Calculated properties

formula	space group	case	functional	calculated Eg^dir [eV]	measured
PbCd5S3Se3	Cm	-	HSE06@PBE	2.086	-
tetragonal ordered PbZr0.5Ti0.5O3	No. 107	+1% uniaxial strain along [100]	PBE	2.729	-
Sc3Al2N5	Immm	+1.5% shear strain between [100] and [001]	PBEsol	1.012	-
monoclinic Mg3ZnCd2S3Se3	No. 8	+3% uniaxial strain along [010]	HSE06@PBE	2.529	-
2H-MoTe2	P63/mmc	+2% biaxial strain in the (0001) plane	HSE06@PBE	1.361	MoTe2 (P63/mmc): smallest direct gap 1.06 eV (roughly, as the A exciton's energy, at an unstated temperature, by spectroscopic ellipsometry, on exfoliated multilayer flakes)
monoclinic ZrO2	P21/c	+3% biaxial strain in the (001) plane	PBE0@PBE	6.199	unstrained ZrO2 (monoclinic, P21/c): smallest direct gap 5.3 eV (electron energy loss spectroscopy)
SnO	Pmn21	+1% uniaxial strain along [001], other dimensions held	PBE0@PBE	3.231	unstrained SnO (P4/nmm): smallest direct gap 2.27 eV
tetragonal YSc2InN4	No. 139	-2.4% uniaxial strain along [110]	HSE06	1.682	-
hexagonal ordered Na0.5Li0.5Te	No. 194	-	r²SCAN	0.198	-
rhombohedral LaY3O6	No. 146	-0.5% biaxial strain in the (0001) plane	HSE06@PBE	6.352	-
monoclinic YScAlN3	No. 6	-	HSEsol	1.567	-
orthorhombic BaPbZr2O6	No. 38	-	PBEsol+U	3.738	-
In6Se7	P21/m	+2.4% biaxial strain in the (001) plane, other dimensions held	r²SCANh	0.901	unstrained In6Se7 (P21/m): smallest direct gap 0.81 eV (20 K, microthermoreflectance)
rhombohedral AgNO3	No. 161	-2% uniaxial strain along [0001]	PBEsol	1.704	-
Y2Sc2InN5	R3m	+1.5% biaxial strain in the (0001) plane	LDA	1.231	-
trigonal ordered Cd0.5Zn0.5S	No. 156	-	HSE06@PBE	2.267	-